Computed values

anatase-type ZrO2 [I41/amd] by r2SCAN0 -> calculated least direct gap 7.00 eV, density 4.82 g/cm³, energy above competing phases 48 meV/atom [experimental value: ZrO2 (monoclinic, P21/c): smallest direct gap 5.3 eV (electron energy loss spectroscopy); ZrO2 (phase not stated): density 6.1 g/cm³ (structural zirconia ceramic)]